DFT results

B20 cobalt monosilicide | HSEsol | spin moment of Co: 0.00 μB
spinel cobalt chromite (Fd-3m) | revPBE | spin moment of Co: 2.27 μB | spin moment of Cr: 2.39 μB
Co2TiSi (Fm-3m) | optB88-vdW | spin moment of Co: 1.01 μB | spin moment of Ti: 0.01 μB
Co2FeGa (Fm-3m) | HSEsol | spin moment of Co: 1.46 μB | spin moment of Fe: 3.18 μB
garnet-type Co3Al2Si3O12 | LAK | spin moment of Co: 2.67 μB
cobalt orthosilicate (Co2SiO4) (Pnma) | r²SCAN+D4 | spin moment of Co: 2.56 μB [experiment: ordered moment 3.3 μB (olivine, for Co, neutron diffraction)]
CdCl2-type cobalt chloride | LDA | spin moment of Co: 2.38 μB [experiment: ordered moment 3 μB (rhombohedral, for Co, neutron diffraction)]
Ba2CoWO6 (Fm-3m) | BLYP | spin moment of Co: 2.51 μB [experiment: ordered moment 2 μB (cubic double perovskite, rock-salt ordered, powder, for Co, 2 K, neutron diffraction)]
C15 TaCo2 (Fd-3m) | r²SCAN+rVV10 | spin moment of Co: 1.50 μB
cubic cobalt diselenide (Pa-3) | r²SCAN+rVV10 | spin moment of Co: 1.09 μB
Co2VGa (Fm-3m) | r²SCAN0 | spin moment of Co: 1.86 μB | spin moment of V: 1.25 μB
LuCoC2 (Amm2) | LDA | spin moment of Co: 0.00 μB
Heusler Co2FeGe (Fm-3m) | PBE | spin moment of Co: 1.40 μB | spin moment of Fe: 2.86 μB [experiment: ordered moment 2.56 μB (for Fe, 5 K, powder neutron diffraction)]
LuCo3B2 (P6/mmm) | HSEsol | spin moment of Co: 0.96 μB
perovskite potassium cobalt fluoride | optB88-vdW | spin moment of Co: 2.48 μB [experiment: ordered moment 3.3 μB (perovskite, for Co)]
β-cobalt aluminide | vdW-DF-cx | spin moment of Co: 0.00 μB